IrNiCu (No. 42) by DFT (PBE) → ρ 13.40 g/cm³, avg. NN distance rNN 2.488 angstrom, lattice parameter along the a axis 2.671 angstrom, lattice constant b 4.485 angstrom, cell length c 13.02 angstrom, average nearest-neighbor distance at the 14-coordinate Ir site 2.770 angstrom
B2 MgLu (No. 221) by PET-OMat-S (machine-learned potential) (remark: without LO-TO splitting) → highest-frequency Γ mode without LO–TO splitting 215 cm⁻¹
In3Ga2P5 (I-4m2), +1.2% uniaxial strain along [100] by GFN1-xTB (tight binding) → average volume per atom 24.7 Å3/atom
NiO (nickelous oxide), freestanding sheet, +2% biaxial strain in its plane by DFT (PBE) → WF 4.98 eV
SiGe (No. 187), +0.8% biaxial strain in the (0001) plane by GW (G0W0 from PBE) → calculated direct gap Eg,dir 0.952 eV
WMoS4, sheet, -1.5% biaxial strain in its plane by PET-MAD-S 1.6 (machine-learned potential) → strain energy per atom 7.737 meV atom⁻¹, avg. in-plane σ2D (tension > 0) -2.842 N/m
wurtzite magnesium monoxide, on the lattice of ZnO by DFT (r2SCAN) → lowest zone-centre optic mode frequency (negative when imaginary) 178.7 cm⁻¹
K2PbBr6 (No. 128) by DFT (PBE) → electron effective mass 0.43 m_e
Co2NiCu2 (No. 160), -1.5% biaxial strain in the (0001) plane by LAK → magnetic moment 0.85 μ_B/atom
InGa2AlO6 (No. 146), -2.25% uniaxial strain along [1-100], other dimensions held by PBE+D3(BJ) → electron effective mass 0.27 m_e
GaAlN2 (No. 160), at 1.5 GPa by DFT (PBEsol) → calculated direct gap Eg,dir 2.718 eV
1T-SnSSe, at 1 GPa by PBE+D3(BJ) → volume strain εV -3.052 %
ferroelectric lithium metatantalate, +2.4% biaxial strain in the (11-20) plane by DFT (PBEsol) (remark: doubtful) → min. O–1NN distance 1.895 angstrom
Hg2Zn2STe3 (No. 6) by Stillinger-Weber (force field) → lowest zone-centre optic mode frequency (negative when imaginary) 32.10 cm⁻¹
Hf2W2AlC3 (No. 164), +3% biaxial strain in the (0001) plane by DFT (r2SCAN) (remark: doubtful) → strain energy per atom 32.35 meV atom⁻¹
Ta2Nb2SSe7, freestanding sheet by DFT (PBE) (remark: doubtful) → WF 4.89 eV
ThAu (No. 63), -3% biaxial strain in the (001) plane by DFT (PBEsol) → density of states within about 0.2 eV of the Fermi energy 1.022 states/eV per atom, average electron speed at the Fermi level 3.273 10⁵ m/s, strain energy per atom 18.02 meV atom⁻¹, mean in-plane stress (negative in compression) -4.044 GPa
body-centered cubic molybdenum by DFT (PBEsol) → average volume per atom 15.3 Å3/atom; vs experiment: volume = 15.59 Å³/atom (diffraction)
GeSi7C8 (P3m1) by PET-OMAD-S (machine-learned potential) → ΔHf -0.18 eV atom⁻¹
ScAlO3 (scandium orthoaluminate) (No. 155) by hybrid DFT (HSE06) → calculated bandgap 6.38 eV
LaEuO3 (No. 156) by MACE-MPA-0 (machine-learned potential) → K0 102 GPa
FeCoO4, freestanding sheet, +4% biaxial strain in its plane by DFT (r2SCAN) → density of states within about 0.2 eV of the Fermi energy 0.213 states/eV per atom, spin polarization near the Fermi level -99.01 %, largest local magnetic moment (spin contribution) 2.092 μB
Ge2Sc2Te5 (No. 8) by DFT (PBE) → mh* (harmonic average over directions) 0.269 m_e
WTiO4 (No. 65), +1% uniaxial strain along [001] by DFT (PBEsol) → lattice parameter along the a axis 6.611 angstrom, lattice constant b 6.834 angstrom, cell length c 2.867 angstrom, ρ 7.581 g/cm³, avg. NN distance rNN 1.971 angstrom, min. W–1NN distance 1.953 angstrom
W3MoSe6Te2 (Pm), -1.6% biaxial strain in the (001) plane by DFT (PBE) (remark: doubtful) → mh* (harmonic average over directions) 1.111 m_e
HfTaTiN3 (No. 44) by SevenNet-0 (machine-learned potential) → ΔHf -1.55 eV atom⁻¹
MgWO4 (magnesium wolframate) (No. 141) by DFT-LDA → electron effective mass 1.59 m_e
cubic calcium titanium trioxide (No. 221) by GW (G0W0 from LDA) → calculated direct gap Eg,dir 3.933 eV; vs experiment: CaTiO3 (orthorhombic perovskite, Pnma): smallest direct gap = 3.5 eV (Gamma-Gamma, approximate)
NbW3S5Se3 (Pm), +0.75% biaxial strain in the (001) plane by PBE+D3(BJ) → strain energy per atom 1.424 meV atom⁻¹, mean in-plane stress (negative in compression) 1.831 GPa
Sc2YGa2N5 (No. 160) by PET-OMat-S (machine-learned potential) → isotropic shear modulus μ (Hill approximation) 62.00 GPa, Hill-averaged Young's modulus 166.9 GPa, elastic stiffness coefficient c11 336.4 GPa, elastic stiffness coefficient c12 129.1 GPa, elastic stiffness coefficient c13 83.65 GPa, elastic stiffness coefficient c33 363.0 GPa
HgZnS2 (P3m1), +1.6% uniaxial strain along [0001], other dimensions held by DFT (PBE) → lowest zone-centre optic mode frequency (negative when imaginary) 40.90 cm⁻¹
Li2BiNbO6 (No. 148) by DFT-LDA → ρ 6.280 g/cm³, avg. NN distance rNN 1.939 angstrom, lattice parameter along the a axis 5.149 angstrom, cell length c 14.23 angstrom, average nearest-neighbor distance at the 6-coordinate Bi site 2.092 angstrom